1. Cl2F4Rb3Rh [#12]: GGA-PBEsol computed band gap 1.66 eV
2. AuGaS2 [#72]: HSE06+D3 computed band gap 1.75 eV
3. Mg2ScY3, (101)-oriented film, ~14 Å thick ({301} of the parent tetragonal lattice): GGA-PBEsol computed band gap 0.00 eV
4. CoHfInIr [#216], (110) surface, d_slab = 4.5 Å: HSE computed band gap 0.00 eV
5. Cl6CsSnY [#149], (11-20) surface, d_slab = 7.2 Å: HSE12s computed band gap 4.93 eV
6. AsPdRh [#189], (10-10) surface, d_slab = 5.6 Å: mBEEF computed band gap 0.00 eV
7. SnVW [#139], (110) surface, d_slab = 4.5 Å: HSE computed band gap 0.00 eV
8. Ag2I4Te [#87], (100) surface, d_slab = 16.0 Å: HSE computed band gap 1.99 eV
9. Co2SnZr2, (100)-oriented film, roughly 11 angstroms thick, using the ordered phase's crystallographic axes, outermost cobalt atoms replaced by iridium: SOGGA computed band gap 0.00 eV
10. Ba3CuPd3, (001)-oriented film, with a thickness of about 15 Å, orientation given in the ordered crystal's own axes: mBEEF computed band gap 0.00 eV
11. TaRhGe [Pnma], (010) surface, 7.7 Å film: HSE computed band gap 0.00 eV
12. ordered Cd0.8Zn0.2O [#160], (11-20) surface, d_slab = 5.2 Å: HSE computed band gap 2.10 eV [experimental value: Cd0.8Zn0.2O (alloy, Fm-3m): optical gap 2.52 eV (film, Optical gap)]
13. Ga2S5 [I4/m]: HLE17 computed band gap 2.49 eV
14. Al3V5 [#119], (100) surface, d_slab = 3.7 Å: HSEsol computed band gap 0.00 eV
15. Al5TiZn2 [#2]: HSE computed band gap 0.00 eV
16. CrCs2H6Mg [#164]: r²SCAN computed band gap 0.63 eV
17. ordered GeS1.5Te0.5, 2D sheet: LDA computed band gap 0.00 eV
18. BaSiSr [#216], (110) surface, d_slab = 5.5 Å: LDA computed band gap 0.61 eV
19. NbNi3 [#194], (0001) surface, d_slab = 8.5 Å: GGA-PBEsol computed band gap 0.00 eV
20. MnFe3PtPd [Pmm2]: HSE computed band gap 0.00 eV
21. NiRh3 [#69]: HSE computed band gap 0.00 eV
22. Ba2CuO3 [#12]: HSE (remark: doubtful: a missing or small moment may come from starting with too little spin, or none) computed band gap 1.71 eV
23. AgAu3 [#139], (100) surface, d_slab = 6.1 Å: WC computed band gap 0.00 eV
24. Bi2S3Sb4Te6 [#8], 2D sheet, 1 layer thick: HSE06+D3 computed band gap 0.95 eV